Computed values

compound; space group; case; functional; calculated band-gap energy [eV]; measured
Sn2Nb3Hf3; R-3; 2/2 SL; HSEsol; 0.00; -
InYO3; P6_3/mmc; -; HSE03; 3.31; InYO3 (P63cm): band gap = 3.8 eV (powder, diffuse reflectance edge)
AgAsS; Pnma; -; DFT-HSE06; 0.65; -
HgGeSe; Pmmn; -; DFT-HSE06; 0.00; -
Cu2O3; Fdd2; -; GW (G0W0@r2SCAN); 0.88; -
MnAsTe2; R-3m; 1/1 SL; DFT-HSE06; 0.00; -
Pb2MgCaP4; I-4; 1/1 SL; PBE0; 1.74; -
Nb2NaKO6; P4mm; 2/2 SL; DFT-PBEsol; 1.48; -
Zr2Hf2C3S; Cmmm; 1/1 SL; DFT-HSE06; 0.00; -
Cu2Na2BrClI2; P3m1; 1/1 SL; GW (G0W0@PBEsol); 2.51; -
SnZrGe2O8; Cmmm; 2/2 SL; DFT-HSE06; 3.57; -
BiTaZr2; P4/mmm; -; DFT-r2SCAN; 0.00; -
Sr2BaTeSe2; Cc; -; DFT-r2SCAN; 2.32; -
Sc2AgMg; Cmcm; -; DFT-r2SCAN; 0.00; -
LaYCd6; P4/mmm; 1 + 1 superlattice; DFT-PBEsol; 0.00; -
AlCoRuTa; F-43m; -; PBEsol+DMFT; 0.00; -
GaAlZn2Y; P4/nmm; 1/1 SL; DFT-PBEsol; 0.00; -
CdMgC3; P2/m; 1/1 SL; DFT (LDA); 0.00; -
SrCsSb; P4/nmm; -; DFT-r2SCAN; 1.76; -
SnIn; P4/mmm; 3/3 SL; DFT-HSE06; 0.00; SnIn (phase not stated): band gap = 0 eV (a metal, no gap)
SnSeS; P3m1; 4 + 4 superlattice; r2SCAN+D3(BJ); 0.83; SnSeS (alloy, P-3m1): band gap = 1.59 eV (nanostructure, diffuse reflectance)
CoNbTa; P4/nbm; 2/2 SL; DFT-HSE06; 0.00; -
TlTi3N; Pm-3m; -; DFT-HSE06; 0.00; -
Hg4SeTe3; P3m1; -; MN12-SX; 0.00; -
Au3RbKCsAs2; R3m; 1/1 SL; PBEsol+D3; 1.17; -
InSb2Te4; -; 2D form, two monolayers in the same orientation, tellurium above antimony; rev-vdW-DF2; 0.00; -
IrNbSi; F-43m; -; N12-SX; 1.20; -
perovskite ZnKF3; Pm-3m; -; HSE06@PBE; 6.32; -
SiGeS4; I-4; 1 + 1 superlattice; GW (G0W0@r2SCAN); 4.22; -
Co4Mn2SiGe; P4/nmm; 2/2 SL; PBEsol+DMFT; 0.00; -
CoPt3Fe2; P4/mmm; -; AM05; 0.00; -
MgPb2SnSe2S2; Cm; 1 + 1 superlattice; DFT-HSE06; 0.81; -